vdW-DF2 gives ordered Mg$_{0.25}$Zn$_{0.75}$Se [Cm] a transverse sound velocity v$_{t}$ of the polycrystalline aggregate of 2.230 km/s and a Θ$_{D}$ (elastic) of 248.7 K.
DFT (PBE) gives LiPdGa6 [P4/mmm] (on the lattice of CePdGa6) a D(E) averaged from about 0.2 eV below to about 0.2 eV above E$_{F}$ of 0.311 states/eV per atom.
r2SCAN+rVV10 predicts that CrRuCN [P6$_{3}$mc] has a theoretical energy gap of 0.00 eV.
DFT (PBEsol) gives stishovite (SiO$_{2}$) (+2.25% [110]/[001] shear strain) a mean nearest-neighbor separation of 1.760 Å, a minimum first-shell coordination distance d$_{min}$ of Si of 1.752 Å and a distance from Si to its farthest first-shell neighbor of 1.814 Å.
DFT (PBEsol) predicts that ordered Si$_{0.375}$Ge$_{0.625}$ [Pm] ((010)-plane biaxial strain: +2%) has a cell length a of 6.955 Å, a b-axis length of 3.909 Å, a lattice parameter c of 13.20 Å, a crystal density of 4.140 g/cm³, a mean nearest-neighbor separation of 2.424 Å and a minimum first-shell coordination distance d$_{min}$ of Si of 2.383 Å.
r2SCAN meta-GGA gives Sn4C3Ge [P-43m] an average volume per atom of 18.9 Å³ per atom.
MACE-MPA-0 (machine-learned potential) gives NbPbAsO$_{6}$ [P312] an E$_{f}$ of -1.92 eV per atom.
DFT (PBEsol) gives Ta$_{2}$Bi$_{2}$SrO$_{9}$ [I4/mmm] (-3% (001) biaxial strain, out-of-plane dimension fixed) an average electron effective mass of 0.40 m_e.
DFT (PBE) gives AgAsO3 [R3m] (remark: doubtful) an average high-frequency dielectric constant of 4.197 and a polarization-averaged long-wavelength refractive index of 2.049.
DFT (PBEsol) predicts that ordered Ga$_{0.5}$Al$_{0.5}$As [Cm] has an average volume per atom of 23.0 Å³ per atom.
r2SCAN meta-GGA gives KAg2PS4 [I-42m] a lowest zone-center optical phonon frequency (negative if imaginary) of 34.85 1/cm.
SevenNet-l3i5 (machine-learned potential) predicts that a nanosheet of WSe$_{2}$ (isotropic in-plane strain of +2%) (remark: without LO-TO splitting) has a highest Γ-point phonon frequency of 287 1/cm.
DFT (PBEsol) predicts that GeMoO$_{5}$ [Pmn2$_{1}$] (+3% uniaxial deformation along [010]) has an average volume per atom of 12.5 Å³ per atom.
DFT (PBE) predicts that LiSbF4 [R-3m] has an average volume per atom of 13.5 Å³ per atom.
DFT (PBE) predicts that LiNiLa [P-62m] (uniaxial [0001] strain of -3.6%, laterally clamped) has a D(E) averaged from about 0.2 eV below to about 0.2 eV above E$_{F}$ of 0.632 states/eV per atom, an elastic strain energy of 7.218 meV per atom and a stress along the uniaxial loading direction (positive for tension) of -2.973 GPa.
DFT-LDA predicts that VBiC$_{2}$ [P6$_{3}$mc] ((0001)-plane biaxial strain: -1.2%) has an elastic strain energy of 4.840 meV per atom and a direction-averaged in-plane stress σ$_{ip}$ (positive for tension) of -3.960 GPa.
r2SCAN0 gives ordered WSe$_{1.25}$Te$_{0.75}$ [Cm] a theoretical lowest direct bandgap of 1.978 eV.
PBE0 predicts that Hg2SeTe [P3m1] (on the lattice of Cd2SeTe) (remark: doubtful: the k-mesh, or the interpolation on it, may be too coarse) has a theoretical lowest direct bandgap of 0.619 eV.
SevenNet-0 (machine-learned potential) gives PdCo$_{3}$ [P-6m2] a polycrystalline shear modulus in the Voigt-Reuss-Hill approximation of 58.88 GPa, a polycrystalline Young's modulus (Hill) of 158.8 GPa, an elastic stiffness constant C$_{11}$ of 261.1 GPa, an elastic stiffness constant C$_{12}$ of 157.5 GPa, an elastic stiffness constant C$_{13}$ of 93.42 GPa and an elastic stiffness constant C$_{33}$ of 364.8 GPa.
r2SCAN meta-GGA predicts that WVO$_{5}$ [I4mm] (pressure: 6 GPa) has a D(E) averaged from about 0.2 eV below to about 0.2 eV above E$_{F}$ of 0.307 states/eV per atom.
PW91 gives Mo$_{3}$W$_{4}$Ta [Cmmm] a D(E) averaged from about 0.2 eV below to about 0.2 eV above E$_{F}$ of 0.474 states/eV per atom.
DFT (PBE) predicts that Pt2TaSi [Pmc21] (+0.75% uniaxial strain along [001]) has a cell length a of 4.506 Å, a b-axis length of 5.033 Å, a lattice parameter c of 5.649 Å, a crystal density of 15.53 g/cm³, a mean nearest-neighbor separation of 2.528 Å and a minimum first-shell coordination distance d$_{min}$ of Pt of 2.457 Å.
HSE06 hybrid DFT gives ScLaO$_{3}$ [P-3m1] (in the unit cell of LaYO$_{3}$) a theoretical lowest direct bandgap of 4.633 eV. In experiments on unstrained ScLaO3 (Pnma), the band gap is 6.0 eV (onset of optical conductivity).
DFT (PBE) gives dhcp Pd [P63/mmc] (+1% biaxial strain in the (0001) plane) an average volume per atom of 15.5 Å³ per atom. As measured, unstrained Pd (Fm-3m) has a volume of 14.75 Å³/atom (diffraction).